InB3P2Sb2 in P3m1, trigonal / GGA-PBEsol / Θ_D (elastic) 413.7 K
BeF2 in I-42d / HSE06 / atomic volume 13.4 Å3/atom [observed: BeF2 (P6222): volume = 12.43 Å³/atom (diffraction)]